{"compound": "Ag2PdO2", "space_group": "Immm", "method": "PBE", "lowest ω_opt(Γ) (< 0 if imaginary) [cm⁻¹]": 30.58}
{"compound": "GeSc₂TiO₆", "space_group": "R3", "method": "LDA", "mass per unit volume [g/cm³]": 4.468, "avg. NN distance r_NN [angstrom]": 1.984, "cell parameter a [angstrom]": 5.242, "cell length c [angstrom]": 14.36, "average distance from the Ge site to its 6 nearest neighbors [angstrom]": 2.328}
{"compound": "AlCuAg₂", "space_group": "P3m1", "system": "+1.6% uniaxial strain along [11-20]", "method": "PBE+D3", "remark": "doubtful", "Fermi-surface average of v_F [10⁵ m/s]": 9.255}
{"compound": "TiSiO₄", "space_group": "F4̄3m", "system": "+3.6% shear strain between [110] and [001]", "method": "PBE", "remark": "doubtful", "harmonic mean of the directional hole effective masses [m₀]": 1.641}
{"compound": "ordered Ta₀.₅Nb₀.₅Cr₂", "space_group": "F4̄3m", "system": "+2% biaxial strain in the (001) plane", "method": "r2SCAN", "calculated electronic band gap [eV]": 0.00}
{"compound": "HfPtSi", "space_group": "F-43m", "method": "MACE-MPA-0 (machine-learned potential)", "cell volume per atom [Å3/atom]": 18.8, "observed": "HfPtSi (Pnma): volume 15.91 Å³/atom (diffraction)"}
{"compound": "ordered Hf₀.₅Zr₀.₅SSe", "system": "2D sheet, +1% biaxial strain in its plane", "method": "PBE", "ionization potential [eV]": 6.12}
{"compound": "MoNbS₂Se₂", "space_group": "P3m1", "method": "PBE+D3(BJ)", "mass per unit volume [g/cm³]": 5.951, "avg. NN distance r_NN [angstrom]": 2.475, "cell parameter a [angstrom]": 3.286, "cell length c [angstrom]": 12.26, "average distance from the Nb site to its 6 nearest neighbors [angstrom]": 2.515}
{"compound": "HfO₂", "space_group": "P4₂/nmc", "system": "at 2 GPa", "method": "LDA", "cell volume per atom [Å3/atom]": 10.6, "observed": "HfO2 (P21/c) at ambient pressure: volume 11.53 Å³/atom (diffraction)"}
{"compound": "NbSeTe", "space_group": "P3m1", "system": "-3.6% biaxial strain in the (0001) plane", "method": "r2SCAN", "average DOS within approximately ±0.4 eV of the Fermi level [states/eV per atom]": 0.779}
{"compound": "Al₂CuAg", "space_group": "P6̄m2", "system": "+2% biaxial strain in the (10-10) plane", "method": "BLYP", "average DOS within approximately ±0.2 eV of the Fermi level [states/eV per atom]": 0.255}
{"compound": "Si₃GeSn₂", "space_group": "Imm2", "system": "-1.5% uniaxial strain along [010]", "method": "GFN1-xTB (tight binding)", "cell volume per atom [Å3/atom]": 25.5}
{"compound": "TaTiC₂", "space_group": "P4/mmm", "method": "PBE", "cell volume per atom [Å3/atom]": 10.7}
{"compound": "KI", "space_group": "Fm-3m", "method": "LDA", "harmonic mean of the directional hole effective masses [m₀]": 0.841}
{"compound": "Pt₂HfSSe₅", "system": "2D sheet, +2% uniaxial strain along a shortest lattice vector", "method": "PBE", "in-plane transverse strain [%]": -0.500}
{"compound": "ordered CsBaCl₂.₅Br₀.₅", "space_group": "Cmmm", "method": "PBEsol", "E_form [eV atom⁻¹]": -2.28}